Simulation summary

When BaRu<sub>2</sub>O<sub>6</sub> (P-31m) is calculated with hybrid DFT (HSE06), the calculated smallest valence-to-conduction band separation at the same k-point is 2.30 eV, the calculated density is 5.42 g/cc and the signed distance to the hull of all other phases (positive above) is -47 meV atom⁻¹.
When Cs<sub>2</sub>ScInBr<sub>6</sub> (Fm-3m) is calculated with r2SCAN+rVV10, the calculated smallest valence-to-conduction band separation at the same k-point is 2.24 eV.
We ran hybrid DFT (HSE06) on TlCuTe (Pnma) and found that its calculated smallest valence-to-conduction band separation at the same k-point is 1.36 eV.
We ran hybrid DFT (HSE06) on vacancy-ordered double perovskite rubidium hexachlorostannate(IV) and found that its calculated smallest valence-to-conduction band separation at the same k-point is 3.89 eV. Experimentally, it has an optical gap of 4.42 eV (powder, diffuse reflectance).
We ran r2SCAN+rVV10 on Mg<sub>2</sub>ZnS<sub>2</sub>Br<sub>2</sub> (P3m1) and found that its calculated smallest valence-to-conduction band separation at the same k-point is 2.01 eV.
We ran hybrid DFT (HSE06) on Li<sub>2</sub>NiH<sub>6</sub> (Fm-3m) and found that its calculated smallest valence-to-conduction band separation at the same k-point is 5.07 eV.
We ran DFT (r2SCAN) on BaFe<sub>4</sub>S<sub>5</sub> (C2/m) and found that its calculated smallest valence-to-conduction band separation at the same k-point is 0.61 eV.
When Cd(NH<sub>3</sub>)I<sub>2</sub> (Cm) is calculated with hybrid DFT (HSE06), the calculated smallest valence-to-conduction band separation at the same k-point is 3.20 eV.
We ran DFT (PBE) on LiAlGe (F-43m) and found that its calculated smallest valence-to-conduction band separation at the same k-point is 1.13 eV.
When lanthanum oxyselenide (C2/m) is calculated with r2SCAN+D4, the calculated smallest valence-to-conduction band separation at the same k-point is 2.99 eV.
We ran DFT (PBE) on K<sub>2</sub>Al<sub>2</sub>Sb<sub>2</sub>O<sub>7</sub> (P-3m1) and found that its calculated smallest valence-to-conduction band separation at the same k-point is 3.66 eV.
When Rb<sub>3</sub>Pb<sub>3</sub>Bi (R3c) is calculated with hybrid DFT (HSE06), the calculated smallest valence-to-conduction band separation at the same k-point is 1.24 eV.
We ran r2SCAN+rVV10 on (C<sub>6</sub>H<sub>2</sub>O<sub>2</sub>Cl<sub>2</sub>)(Cl<sub>2</sub>) (P-1) and found that its calculated smallest valence-to-conduction band separation at the same k-point is 1.51 eV.
We ran r2SCAN+U on PdCrCl<sub>6</sub> (C2) and found that its calculated smallest valence-to-conduction band separation at the same k-point is 0.64 eV.
When TlAuSe (Pmma) is calculated with hybrid DFT (HSE06), the calculated smallest valence-to-conduction band separation at the same k-point is 0.96 eV.
When K<sub>2</sub>CuP (Cmcm) is calculated with hybrid DFT (HSE06), the calculated smallest valence-to-conduction band separation at the same k-point is 2.02 eV, the calculated density is 2.70 g/cc and the signed distance to the hull of all other phases (positive above) is -26 meV atom⁻¹.